Simulation summary

Within HSE06 hybrid DFT, La2Pt3GaSi4 (space group #115) is found to have a density of states within about 0.4 eV of the Fermi energy of 0.266 states/eV per atom.

The Sn_{Bi} defect (site 3 of 3) in BiTeO4 (space group #5) (1/4 substitution) was studied in HSE03 (remark: doubtful), where its calculated widest band gap in the vicinity of the Fermi level equals 1.040 eV.

Within DFT (PBEsol), the (10-10) face of TaMnGe (space group #189) (16.7 Å thick film) is found to have a work function of 4.34 eV.

Within DFT-LDA, the neutral Va_{C} defect in Y2FeZnC (space group #123) (30-atom supercell, referenced to the pure elements) (remark: doubtful: it includes the strain energy of another functional's geometry) is found to have a formation enthalpy of 2.18 eV.

Within HSEsol, the (110) face of aluminum monoxycarbide (space group #122) (6.2 Å thick film) is found to have a calculated min. direct gap of 2.840 eV.

The (100) face of PtNi4Cu4 (space group #139) (7.6 Å thick film) was studied in DFT-LDA (remark: doubtful: it includes the strain energy of another functional's geometry), where its surface energy γ equals 2.97 J/m2.

Within mBEEF, the Cd_{Li} defect in LiNi2P2 (space group #139) (1/5 substitution) is found to have a density of states within about 0.4 eV of the Fermi energy of 0.473 states/eV per atom.

Ga substituting for Ge (6-fold site) in Sn2Ge3STe4 (space group Cm) (1 in 9) was studied in LAK (remark: doubtful: it includes the strain energy of another functional's geometry), where its ΔE_sub equals -0.04 eV.

Within HSEsol, the neutral Na_{Pd} defect in a sheet of sodium hexachloropalladate(IV) (supercell size: 36 atoms) is found to have a CBM depth below vacuum of 7.97 eV.

W2CoPt (space group #139) was studied in DFT (PBEsol), where its cell volume per atom equals 14.0 Å³/atom.

Within DFT-LDA, the neutral Ga_{i} defect in Ga3AlNP3 (space group #156) (supercell size: 32 atoms) (remark: doubtful) is found to have a net spin magnetic moment per cell of 0.000 μB and a largest single-site spin moment (m_max) of 0.000 μB.

HfTa2NbC4 (space group #160) was studied in r2SCAN meta-GGA, where its unit-cell edge length a equals 3.186 Å and its lattice parameter c equals 31.27 Å.

Within BEEF-vdW, Au substituting for Co (site 3 of 3) in Mn2Fe9Co5 (space group P4/mmm) (1 in 10) (remark: doubtful: it includes the strain energy of another functional's geometry) is found to have a ΔE_sub of 1.30 eV.

manganese antimonate (space group #162) was studied in r2SCAN meta-GGA, where its largest single-site spin moment (m_max) equals 4.490 μB. Measurements on MnSb2O6 (P321) find an ordered moment of 4.12 μB (for Mn, 6 K, neutron powder diffraction).

Hf3NbCo8 (space group #160) was studied in r2SCAN meta-GGA, where its unit-cell edge length a equals 4.853 Å and its lattice parameter c equals 23.75 Å.

Within DFT (PBEsol), WTiSi2 (space group #31) is found to have a calculated energy band gap of 0.00 eV.

The (11-20) surface of CrN2 (space group P-6m2) (5.4 Å film) was studied in PBEsol+DMFT, where its maximum PM-phase persistent d-shell moment equals 2.910 μB and its max. d-shell μ_inst equals 3.236 μB.

A sheet of Zr3SSe5 (space group P31m) (1 layer) was studied in r2SCAN-L, where its IP equals 5.89 eV.

The Ge_{Ni} defect in CuAl2-type Ta2Ni (1/8 substitution) was studied in DFT (PBEsol), where its ΔE_sub equals -0.53 eV.

AsP3 (space group #146) was studied in HSE06 hybrid DFT, where its polycrystalline shear modulus in the Voigt-Reuss-Hill approximation equals 26.06 GPa, its Young's modulus (Voigt–Reuss–Hill average) equals 65.03 GPa, its elastic stiffness c11 equals 80.91 GPa, its elastic stiffness c12 equals 25.14 GPa, its elastic stiffness c13 equals 30.29 GPa and its elastic stiffness c33 equals 56.68 GPa.

Within HSE12, MgScNi (space group #157) is found to have a density of states within about 0.4 eV of the Fermi energy of 0.566 states/eV per atom.

The neutral Va_{Te} defect in tellurium trioxide (space group #182) (supercell size: 48 atoms) was studied in DFT (PBEsol), where its net spin magnetic moment per cell equals 6 μB and its largest single-site spin moment (m_max) equals 0.809 μB.

ScIn2GaO6 (space group #146) was studied in DFT-LDA, where its cell volume per atom equals 11.3 Å³/atom.

The C_{Be} defect in zinc-blende beryllium sulfide (space group #216) (1/27 substitution) was studied in r2SCAN meta-GGA, where its ΔE_sub equals 7.45 eV.

Within DFT (PBEsol), the (101) surface of CaCu8As4 (space group I4/m) (3.6 Å film) is found to have a density of states within about 0.2 eV of the Fermi energy of 0.541 states/eV per atom.

The (0001) face of Pt3Pd2Zn4 (space group #164) (8.0 Å thick film) was studied in DFT (PBEsol) (remark: doubtful), where its density of states within about 0.2 eV of the Fermi energy equals 0.285 states/eV per atom.

ordered AgGaTe0.5Se1.5 (space group #1) was studied in r2SCAN meta-GGA, where its formation energy per atom equals -0.35 eV/atom.

Within optPBE-vdW, Ti2AlO5 (space group #63) is found to have a calculated energy band gap of 0.00 eV.

The (110) surface of Ta5W4Mo (space group P4/mmm) (9.1 Å film) was studied in BEEF-vdW (remark: doubtful), where its density of states within about 0.2 eV of the Fermi energy equals 0.769 states/eV per atom.

The (0001) face of ordered W0.6Mo0.4 (space group #166) (4.5 Å thick film) was studied in PBEsol+DMFT, where its maximum PM-phase persistent d-shell moment equals 0.048 μB and its max. d-shell μ_inst equals 1.717 μB.

Within HSE12s, the (100) face of CrMnSb2O8 (space group #65) (9.6 Å thick film) (remark: not the ground state) is found to have a net magnetic moment μ of 0.47 Bohr magnetons per atom.

The (0001) face of 1T-Li2NiO2 (14.8 Å thick film) was studied in LDA (VWN), where its net magnetic moment μ equals 0.40 Bohr magnetons per atom.